Computed values

With r²SCAN, intrinsic part, bands filled at 300 K, we obtain for Ir4Cu (space group R-3m) a spin Hall conductivity in r2SCAN of 824 ħ/e S/cm and a spin Hall conductivity in r2SCAN with the spin along its own flow of 170 ħ/e S/cm.

With r²SCAN+rVV10, we obtain for a (10-10)-oriented surface of Ga3O3N (space group R-3m) (remark: may be polar) a surface energy of 2.65 J/m².

With r²SCAN, we obtain for defect chalcopyrite CoGa2S4 a net moment of 0.00 μB per atom.

With r²SCAN, we obtain for Sr3Ge2N2 (space group P21/m) a shear modulus of 33 GPa and a Young's modulus of 83 GPa.

Calculations on Ca2NdNbO6 (space group Pc) with r²SCAN yield a density of 5.12 g/cm³ and an energy above competing phases of -4 meV/atom.

With strained cells' stresses (r²SCAN), we obtain for Cu2CdGeTe2S2 (space group C2) a longitudinal modulus, as AMSET was given it of 96 GPa.

Calculations on ordered Cd0.8Zn0.2S (space group R3m) with HSE06 yield a complexity factor of the holes in HSE06 of 1.1, a hole mass in HSE06, in the lightest direction of 0.83 mₑ, a hole mass in HSE06, in the heaviest direction of 3.77 mₑ, a least vertical distance from the holes' band to the next, near its edge, in HSE06 of 0.04 eV, an assured complexity factor of the holes in HSE06 of 1.1 and an assured density-of-states mass of the holes in HSE06 of 1.20 mₑ.

Calculations on clausthalite (PbSe) with HSE06 yield a computed least direct gap of 0.78 eV, a density of 8.09 g/cm³ and an energy above competing phases of -337 meV/atom. When it is measured, the smallest direct gap is 0.29 eV (rocksalt, 300 K) and the density is 8.1 g/cm³ (300 K).

With r²SCAN, we obtain for Sc2Zn (space group Pnma) an energy of formation of -0.29 eV per atom.

Calculations on NaFe4As2 (space group R-3m) with r²SCAN+DMFT at 600 K with a fixed double counting, paramagnetic, with an assumed rate for phonons yield a paramagnet's resistivity at 600 K by DMFT of 225 μΩ cm and a paramagnet's Seebeck coefficient at 600 K by DMFT of -7 μV/K.

With phonons alone in r²SCAN, at 300 K, we obtain for Sr2MgAg2 (space group C2/c) a mean free path of electrons at 300 K in r2SCAN, with any correction for spin-orbit coupling of 9.6 nm and a phonon-limited resistivity at 300 K in r2SCAN, with any correction for spin-orbit coupling of 22.89 μΩ cm.

Calculations on Ga2BiP (space group I-42d) with r²SCAN+rVV10 yield a computed band gap of 0.24 eV.

Calculations on delafossite LuAgO2 with Boltzmann equation in r²SCAN yield a share of the lattice thermal conductivity that is tunnelling between modes at 300 K by the Boltzmann equation in r2SCAN of 0.82 %, a ratio of the best direction's lattice thermal conductivity to the worst's at 300 K by the Boltzmann equation in r2SCAN of 1.25, a lattice thermal conductivity in its worst direction at 300 K by the Boltzmann equation in r2SCAN of 11.65 W/(m K), a mean width of the phonons, as a share of their frequency, at 300 K by the Boltzmann equation in r2SCAN of 2.14 % and a mean lattice thermal conductivity in r2SCAN at 300 K of 12.6 W/(m K).

With HSE06, we obtain for Dy4MgS7 (space group Cm) (remark: 4f levels left out) a computed least direct gap of 2.20 eV.

Calculations on BaRhIn4 (space group Pmma) with r²SCAN yield a volume of 25.6 Å³ per atom.

With r²SCAN, we obtain for Y2Zr2Rh (space group I4/mmm) a volume of 24.5 Å³ per atom.

Calculations on Sc3SnO (space group P4/mbm) with Ziman's formula (on r²SCAN's electron-phonon coupling, with PBEsol's spin-orbit correction) yield a rise of the phonon-limited resistivity with temperature at 300 K of 0.383 % per K.

Calculations on beta-Mn2V2O7 (space group C2/m) with HSE06 (remark: with a line 95% as strong at 798 cm⁻¹) yield a frequency of the strongest infrared line in HSE06 of 680 cm⁻¹.

Calculations on orthorhombic BeSiN2 (space group Pna21) with r²SCAN yield a shear modulus of 188 GPa and a Young's modulus of 446 GPa.

Calculations on AgZnGaS3 (space group Cm) with derived from AMSET without the carriers' screening of phonons (r²SCAN's bands fitted to HSE06's, with spin-orbit coupling), and from the phonons' Boltzmann equation (r²SCAN) yield a peak figure of merit with holes at 600 K for the lattice scaled from 300 K of 0.282.

With r²SCAN, we obtain for SrSnO3 (space group R-3) a volume of 14.7 Å³ per atom. As measured, SrSnO3 (Pnma) has a volume of 13.13 Å³/atom (diffraction).

With r²SCAN, we obtain for UCo2Ga (space group P63/mmc) an energy of formation of -0.18 eV per atom.

With HSE06, we obtain for Ag2GeS3 (space group Cmc21) a net moment of 0.00 μB per atom.

With r²SCAN+rVV10, we obtain for Ta3S4 (space group P63/m) a volume of 18.9 Å³ per atom.

With r²SCAN+rVV10, we obtain for ordered ZnGe0.5Si0.5P2 (space group I-4) a bulk modulus of 91 GPa.

Calculations on Tl2Ti2O7 (space group C2/m) with G₀W₀@r²SCAN yield a computed excess of the least direct gap over the band gap by G0W0, before the exciton of 0.06 eV.

With r²SCAN+rVV10, we obtain for MgAgBi (space group F-43m) a shear modulus of 18 GPa and a Young's modulus of 49 GPa.

Calculations on Ga4GeSb2Se (space group I-42m) with strained cells' levels (r²SCAN, without spin-orbit coupling) yield an electrons' deformation potential of 4.9 eV.

With Boltzmann equation in the hybrid HSE06, with Sr's mass set to 40.1, we obtain for SrAlO(BO3) (space group Cccm) (temperature: 300, mass of: Sr, mass: 40.1) a mean lattice thermal conductivity at 300 K by the Boltzmann equation in HSE06, with one element's mass changed of 2.31 W/(m K), a lattice thermal conductivity in its best direction at 300 K by the Boltzmann equation in HSE06, with one element's mass changed of 3.47 W/(m K), a lattice thermal conductivity in its worst direction at 300 K by the Boltzmann equation in HSE06, with one element's mass changed of 1.34 W/(m K), a ratio of the best direction's lattice thermal conductivity to the worst's at 300 K by the Boltzmann equation in HSE06, with one element's mass changed of 2.58, a mean lattice thermal conductivity with one isotope of each element at 300 K by the Boltzmann equation in HSE06, with one element's mass changed of 2.33 W/(m K) and a mean width of the phonons, as a share of their frequency, at 300 K by the Boltzmann equation in HSE06, with one element's mass changed of 4.12 %.

Calculations on Ga2GeO5 (space group Pnnm) with HSE06 yield a volume of 12.3 Å³ per atom.

Calculations on Sr3GaGe3 (space group Imm2) with r²SCAN, for the best-conducting or the mean polarisation (remark: above a zero of ε1 at 1.17 eV that is too damped to count) yield an energy of the lowest plasmon for the best-conducting or the mean polarisation of 12.51 eV.

Calculations on the (010) surface of Co3Ga2Ge (space group Cmmm) with r²SCAN yield a surface energy of 1.42 J/m².